DFT results

Within r2SCAN+D3(BJ), Mo2S3Se [Pmm2] is found to have an a-axis lattice constant of 3.201 angstrom, a b-axis length of 12.53 angstrom and a cell length c of 5.542 angstrom.
CdZnSeTe [R3m] was studied in PBE, where its a-axis lattice constant equals 4.379 angstrom, its cell length c equals 21.41 angstrom, its ρ_calc equals 5.384 g cm⁻³, its avg. NN distance rNN equals 2.583 angstrom and its minimum nearest-neighbour distance equals 2.481 angstrom.
ordered In0.5Ga0.5AlO3 [R3, no. 146] was studied in PBE, where its a-axis lattice constant equals 5.083 angstrom, its cell length c equals 13.58 angstrom, its ρ_calc equals 5.485 g cm⁻³, its avg. NN distance rNN equals 1.939 angstrom and its mean separation ⟨d⟩ between aluminum and its 6 closest neighbors equals 1.960 angstrom.
HgMg3S2Se2 [Amm2] was studied in PBEsol, where its a-axis lattice constant equals 4.155 angstrom, its b-axis length equals 8.258 angstrom, its cell length c equals 11.63 angstrom, its ρ_calc equals 4.124 g cm⁻³, its avg. NN distance rNN equals 2.496 angstrom and its mean separation ⟨d⟩ between magnesium and its 4 closest neighbors equals 2.511 angstrom.
A (110)-oriented film of NiAl (film thickness ~8 Å) was studied in PBEsol, where its a-axis lattice constant equals 2.863 angstrom, its b-axis length equals 4.048 angstrom, its avg. NN distance rNN equals 2.431 angstrom and its thickness between the outermost atoms equals 6.229 angstrom.
Within PBE+D3(BJ), TaMoS2Se2 [P3m1] is found to have an a-axis lattice constant of 3.290 angstrom and a cell length c of 12.34 angstrom.
Zr2TiSSe5 [Cm, no. 8] was studied in PBE+D3(BJ), where its a-axis lattice constant equals 13.47 angstrom, its b-axis length equals 3.641 angstrom, its cell length c equals 8.632 angstrom, its ρ_calc equals 5.346 g cm⁻³, its avg. NN distance rNN equals 2.572 angstrom and its ∠(a, c) of the conventional cell equals 105.3 degrees.
ordered W0.25Mo0.75S1.5Se0.5 [Pm, no. 6] was studied in PBE+D3(BJ), where its a-axis lattice constant equals 5.504 angstrom, its b-axis length equals 3.182 angstrom, its cell length c equals 12.27 angstrom and its ∠(a, c) of the conventional cell equals 90.03 degrees.
Cu substituting for Co in CoAl7 [P-6m2] (1 in 4) was studied in PBEsol, where its a-axis lattice constant equals 2.825 angstrom, its cell length c equals 17.57 angstrom, its average distance from the impurity site to the 6 nearest atoms equals 2.479 angstrom and its ΔV_atom/V_atom equals 0.456 %.
Within r2SCAN, a bismuth dopant on a lead site in PbSn2SSe2 [P3m1, no. 156] (1/4 substitution) is found to have an a-axis lattice constant of 4.288 angstrom, a cell length c of 10.30 angstrom, an average distance from the impurity site to the 6 nearest atoms of 2.949 angstrom and a ΔV_atom/V_atom of -0.065 %.
Within PBE, a nitrogen dopant on an oxygen site in Zn4SO3 [P-43m, no. 215] (1/12 substitution) is found to have an a-axis lattice constant of 4.817 angstrom, an average distance from the impurity site to the 4 nearest atoms of 1.985 angstrom and a ΔV_atom/V_atom of -0.059 %.
Ir2PdNiSi4 [Pm, no. 6] was studied in PBE, where its a-axis lattice constant equals 5.456 angstrom, its b-axis length equals 3.417 angstrom, its cell length c equals 6.066 angstrom, its ρ_calc equals 9.720 g cm⁻³, its avg. NN distance rNN equals 2.395 angstrom and its mean separation ⟨d⟩ between palladium and its 10 closest neighbors equals 2.646 angstrom.
NiWO4 [P2/c] was studied in PBE, where its a-axis lattice constant equals 4.615 angstrom, its b-axis length equals 5.713 angstrom and its cell length c equals 4.964 angstrom. Experimentally, NiWO4 (P2/c) has a = 4.6, b = 5.666, c = 4.912 Å (powder X-ray diffraction, on the paper's own axes).
Li2Ga2AlGe [P1, no. 1] was studied in PBEsol, where its a-axis lattice constant equals 4.217 angstrom, its b-axis length equals 7.409 angstrom, its cell length c equals 7.912 angstrom, its ρ_calc equals 3.985 g cm⁻³, its avg. NN distance rNN equals 2.615 angstrom and its mean separation ⟨d⟩ between germanium and its 7 closest neighbors equals 2.655 angstrom.
ordered In0.5Ga0.5N [P3m1, no. 156] was studied in PBEsol, where its a-axis lattice constant equals 3.350 angstrom, its cell length c equals 5.492 angstrom, its ρ_calc equals 6.610 g cm⁻³, its avg. NN distance rNN equals 1.993 angstrom and its mean separation ⟨d⟩ between indium and its 4 closest neighbors equals 2.115 angstrom.
V substituting for Re in TiReSi [P31m] (1 in 9) was studied in PBEsol, where its a-axis lattice constant equals 6.759 angstrom, its cell length c equals 3.204 angstrom, its average distance from the impurity site to the 4 nearest atoms equals 2.443 angstrom and its ΔV_atom/V_atom equals -0.087 %.
Within PBE, Ti2CdPb [Pmmm, no. 47] is found to have an a-axis lattice constant of 3.080 angstrom, a b-axis length of 4.242 angstrom and a cell length c of 6.086 angstrom.
Within PBE, a gallium dopant on a zinc site (site 1 of 2) in ordered Mg0.5Zn0.5O [C2/m, no. 12] (1/9 substitution) is found to have an a-axis lattice constant of 13.31 angstrom, a b-axis length of 3.056 angstrom, a cell length c of 6.086 angstrom, an average distance from the impurity site to the 6 nearest atoms of 2.085 angstrom and a ΔV_atom/V_atom of 1.454 %.
PtPdZn2 [Pmmm, no. 47] was studied in PBEsol, where its a-axis lattice constant equals 2.844 angstrom, its b-axis length equals 3.404 angstrom, its cell length c equals 5.697 angstrom, its ρ_calc equals 13.02 g cm⁻³, its avg. NN distance rNN equals 2.635 angstrom and its minimum nearest-neighbour distance equals 2.635 angstrom.
Within PBEsol, ordered Ba0.5Sr0.5Rh2Ge2 [C2/m, no. 12] is found to have an a-axis lattice constant of 11.86 angstrom, a b-axis length of 4.179 angstrom and a cell length c of 8.366 angstrom.
Within PBEsol, a nitrogen dopant on an oxygen site (site 6 of 6) in MgCdZn4O6 [P3m1, no. 156] (dopant: N, 5.56%) is found to have an a-axis lattice constant of 3.269 angstrom, a cell length c of 16.22 angstrom, an average distance from the impurity site to the 4 nearest atoms of 1.964 angstrom and a ΔV_atom/V_atom of 0.061 %.
Within rev-vdW-DF2, AlPS4 [I222, no. 23] is found to have an a-axis lattice constant of 5.576 angstrom, a b-axis length of 5.683 angstrom and a cell length c of 9.124 angstrom.
Within r2SCAN, a nitrogen dopant on a carbon site (site 1 of 3) in ZrTa5C6 [P-3m1, no. 164] (1/24 substitution) is found to have an a-axis lattice constant of 3.179 angstrom, a cell length c of 15.60 angstrom, an average distance from the impurity site to the 6 nearest atoms of 2.284 angstrom and a ΔV_atom/V_atom of -0.135 %.
Within PBEsol, CrFeRh2 [Pmmm, no. 47] (remark: doubtful) is found to have an a-axis lattice constant of 2.631 angstrom, a b-axis length of 3.586 angstrom, a cell length c of 5.291 angstrom, a ρ_calc of 10.43 g cm⁻³, an avg. NN distance rNN of 2.585 angstrom and a minimum nearest-neighbour distance of 2.583 angstrom.